Computed values

Compound  Symmetry  System  lab value  Method  Remark  Result
MgZnCl4  P2/m  sheet, 2 layers  -  PBEsol+D3(BJ)  doubtful  hole mass (harmonic mean over directions) 1.105 m_e
monoclinic Cd2ZnHgSSe3  No. 6  -  -  DFT (PBEsol)  -  mean distance from Hg to its 4 nearest neighbours 2.651 Å; mean distance from Zn to its 4 nearest neighbours 2.439 Å
tetragonal cuprous mercuric iodide (Cu2HgI4)  No. 111  -  volume = 32.40 Å³/atom (diffraction)  PBE+D3(BJ)  -  volume 32.9 Å³/atom
covellite CuS  P63/mmc  -  -  DFT (PBEsol)  -  density of states within about 0.4 eV of the Fermi level 0.318 states/eV per atom
trigonal ordered CdSe0.5Te0.5  No. 156  -  -  HSE06@PBE  -  calculated smallest direct gap 0.966 eV
rhombohedral MgZnHf2O6  No. 146  -  -  MACE-MPA-0+D3(BJ) (machine-learned potential)  -  bulk modulus 165 GPa
TiVO4  I-4m2  (100) surface, 3.8 Å film  -  DFT (PBE)  -  surface energy 0.40 J/m2
iron triantimonide skutterudite  -  -  a = 9.212 Å (skutterudite)  DFT (PBEsol)  -  lattice constant a 9.042 Å
cubic ordered Mg0.75Zn0.25S  No. 221  Ag dopant on a Zn site, 1 out of 4  -  WC  doubtful  net spin moment of the cell 0.407 μB; largest spin moment on one atom 0.062 μB
SrMgF4  Cmc21  (010) surface, 14.7 Å film  -  DFT-LDA  -  electron affinity 1.88 eV
monoclinic ordered MoTe1.5S0.5  No. 8  -  -  r²SCAN+rVV10  -  mean spacing of the layers 7.007 Å
CaBe2AsP  C2/m  -  -  PBE+D3  -  hole mass (harmonic mean over directions) 0.238 m_e; energy of mixing from CaBe2P2 and CaBe2As2 in the P-3m1 structure 3.628 meV/atom